## triclinic Li5Co2MnO8 in P1
DFT-HSE06 results
computed least direct gap: 2.77 eV

## monoclinic LaAgMgFeO6 in Pc
DFT-HSE06 results
computed least direct gap: 1.37 eV

## NaCl-type cesium fluoride
DFT-HSE06 results
computed least direct gap: 7.53 eV
computed band gap with spin-orbit coupling: 7.24 eV
measured: band gap = 9.8 eV (NaCl structure)

## triclinic US2O9 in P-1
DFT-HSE06 results
computed least direct gap: 4.68 eV
computed band gap with spin-orbit coupling: 4.33 eV
computed least direct gap with spin-orbit coupling: 4.33 eV

## C13H10ClNO3S in P-1
DFT-HSE06 results
computed least direct gap: 4.58 eV
computed band gap with spin-orbit coupling: 4.56 eV

## monoclinic C7H13NO8 in P21
DFT-HSE06 results
computed least direct gap: 6.32 eV
computed band gap with spin-orbit coupling: 6.15 eV

## tetragonal K2NaTcO4 in I-4
DFT-HSE06 results
computed least direct gap: 2.21 eV
computed band gap with spin-orbit coupling: 1.95 eV

## tetragonal Na2InGaTe4 in I-4
DFT-HSE06 results
computed least direct gap: 2.21 eV
computed band gap with spin-orbit coupling: 2.01 eV
computed least direct gap with spin-orbit coupling: 2.01 eV

## rhombohedral MgCoF6 in R-3
GW (G₀W₀@r2SCAN) results
computed least direct gap: 3.34 eV
computed band gap with spin-orbit coupling: 3.33 eV
quasiparticle weight at valence top: 0.67
quasiparticle weight at conduction bottom: 0.66

## RbMn(SeO4)2 in P-1
DFT-HSE06 results
computed least direct gap: 3.16 eV

## monoclinic Li3InRh2O6 in C2/m
DFT-HSE06 results
computed least direct gap: 3.66 eV
computed band gap with spin-orbit coupling: 3.59 eV

## orthorhombic BaLaMnO4 in Pnma
DFT-HSE06 results
computed least direct gap: 3.43 eV

## trigonal ErAgP2Se6 in P-31c
DFT-HSE06 results
remark: 4f levels left out
computed least direct gap: 2.59 eV

## Pu2BrCl5 in Pm
r2SCAN+U results
computed least direct gap: 1.70 eV
computed band gap with spin-orbit coupling: 1.45 eV

## LuCuB5O10 in Ibam
DFT-r2SCAN results
computed least direct gap: 1.81 eV

## monoclinic Ca2MnVO6 in P21/m
DFT-HSE06 results
computed least direct gap: 2.04 eV

## tetragonal Cs2SiH5F in I4mm
DFT-HSE06 results
computed least direct gap: 4.34 eV
computed band gap with spin-orbit coupling: 4.00 eV

## monoclinic PtGa2Br8 in C2/m
DFT-HSE06 results
computed least direct gap: 3.31 eV
computed band gap with spin-orbit coupling: 3.13 eV
computed least direct gap with spin-orbit coupling: 3.14 eV

## MnBPO in Pmc21
DFT-HSE06 results
computed least direct gap: 1.09 eV

## triclinic C30H26CuN4O4 in P-1
DFT-HSE06 results
computed least direct gap: 3.75 eV

## orthorhombic Yb2Ge in Pnma
DFT-HSE06 results
computed least direct gap: 0.10 eV
computed band gap with spin-orbit coupling: 0.00 eV

## tetragonal zinc gallium selenide (ZnGa2Se4) in P-42m
DFT-HSE06 results
computed least direct gap: 2.18 eV
computed band gap with spin-orbit coupling: 2.04 eV
computed least direct gap with spin-orbit coupling: 2.04 eV
measured: ZnGa2Se4 (defective stannite, I-42m): band gap = 2.32 eV (single crystal, 298 K, optical absorption); ZnGa2Se4 (phase not stated): band gap = 2.2 eV (298 K, approximate; structure uncertain)

## ZrTe6Cl6 in Pbcm
DFT-HSE06 results
computed least direct gap: 1.87 eV
computed band gap with spin-orbit coupling: 1.72 eV
computed least direct gap with spin-orbit coupling: 1.76 eV

## triclinic C15H10ClNO2 in P-1
DFT-HSE06 results
computed least direct gap: 2.56 eV
computed band gap with spin-orbit coupling: 2.56 eV

## trigonal CsAgTcBr6 in P312
DFT-HSE06 results
computed least direct gap: 2.21 eV

## monoclinic Na2ZnGeO4 in Pc
DFT-HSE06 results
computed least direct gap: 4.62 eV
computed band gap with spin-orbit coupling: 4.56 eV

## triclinic In5SnSb3Te in P1
GW (G₀W₀@HSE06) results
computed least direct gap: 0.29 eV
quasiparticle weight at valence top: 0.75
quasiparticle weight at conduction bottom: 0.76

## rhombohedral TlZn2NpBr8 in R-3
DFT-HSE06 results
computed least direct gap: 3.82 eV

## sanguite (potassium trichlorocuprate(II))
DFT-HSE06 results
computed least direct gap: 3.00 eV

## monoclinic KH3Se2O8 in P21/c
DFT-HSE06 results
computed least direct gap: 5.84 eV
computed band gap with spin-orbit coupling: 5.83 eV

## trigonal CrNpMoO6 in P-31c
DFT-HSE06 results
computed least direct gap: 1.63 eV

## rhombohedral Ag2Ta4O11 in R-3c
DFT-HSE06 results
computed least direct gap: 4.20 eV
computed band gap with spin-orbit coupling: 4.10 eV
computed least direct gap with spin-orbit coupling: 4.15 eV
measured: band gap = 3.9 eV (powder)